According to DFT (r2SCAN), perovskite KO₃Ta has a calculated minimum direct energy gap of 3.26 eV. Measurements on it find a smallest direct gap of 4.15 eV (295 K, spectroscopic ellipsometry).